Computed values

- h-MnLuO3 in P63cm, No. 185: vdW-DF3-opt2 K0 169 GPa
- monoclinic CePO4 in P21/c, No. 14: HSE06 K0 114 GPa; vs measured: bulk modulus = 121 GPa (polycrystal)